DFT results

Q: What does hybrid DFT (HSE06) give for ordered CsBa<sub>0.5</sub>Sr<sub>0.5</sub>TeF (P4mm, No. 99)?
A: The calculated band-gap energy is 1.93 eV.

Task: estimate the HSEsol result for the (110) surface of Ir<sub>5</sub>TiSc<sub>4</sub> (P4/mmm, No. 123) (6.5 Å thin film).
Answer: calculated band-gap energy 0.00 eV

Q: What does hybrid DFT (HSE06) give for the (100) surface of Hg<sub>3</sub>SnS<sub>4</sub> (I-42m, No. 121) (12.0 Å thin film)?
A: The calculated band-gap energy is 1.30 eV.

Task: estimate the HISS result for a film, in (110) orientation, of Cr<sub>2</sub>Mg<sub>2</sub>O<sub>7</sub> (thickness ≈ 15 Å, indices referred to the ordered cell).
Answer: calculated band-gap energy 1.49 eV

Task: estimate the PBEsol+DMFT result for a (0001) film of Co3Pd (about 8 Å thick, with W for the outermost Pd).
Answer: calculated band-gap energy 0.00 eV

Q: What does DFT (PBEsol) give for PbSnZn<sub>2</sub>Cu<sub>4</sub>S<sub>8</sub> (Pm, No. 6)?
A: The calculated band-gap energy is 0.00 eV.

Q: What does DFT (PBEsol) give for the (010) surface of GdSr<sub>2</sub>O<sub>4</sub> (Pbam, No. 55) (5.0 Å thin film)?
A: The calculated band-gap energy is 0.00 eV.

When bulk GaCoMn2 (F-43m) is measured, the band gap is 0 eV (metallic, no gap).
Q: What does hybrid DFT (HSE06) give for the (110) surface of XA-type GaCoMn<sub>2</sub> (6.0 Å thin film)?
A: The calculated band-gap energy is 0.00 eV.

Task: estimate the hybrid DFT (HSE06) result for the (101) surface of TiCuSn4 (P4/mcc) (6.3 Å film).
Answer: calculated band-gap energy 0.00 eV

Task: estimate the HISS+SOC result for the (010) surface of InBi (Pmmn) (8.5 Å film).
Answer: calculated band-gap energy 0.00 eV

Task: estimate the evGW@r²SCAN result for AlGa3Si2O10 (Cm).
Answer: calculated band-gap energy 6.98 eV

Q: What does DFT (PBEsol) give for the (100) surface of PdNi2 (Immm) (6.5 Å film)?
A: The calculated band-gap energy is 0.00 eV.

Q: What does DFT (PBEsol) give for the (100) surface of ordered PbS<sub>0.2</sub>Se<sub>0.6</sub>Te<sub>0.2</sub> (I4mm, No. 107) (4.3 Å thin film)?
A: The calculated band-gap energy is 1.44 eV.

Q: What does DFT (r2SCAN) give for the (100) surface of Mo<sub>5</sub>Ta<sub>3</sub> (I4/mmm, No. 139) (6.7 Å thin film)?
A: The calculated band-gap energy is 0.00 eV.

Q: What does hybrid DFT (HSE06) give for the (001) surface of Pd<sub>2</sub>Co<sub>5</sub> (C2/m, No. 12) (15.1 Å thin film)?
A: The calculated band-gap energy is 0.00 eV.

Task: estimate the HISS result for PdCoRh<sub>2</sub>Sc<sub>4</sub> (R-3m, No. 166).
Answer: calculated band-gap energy 0.00 eV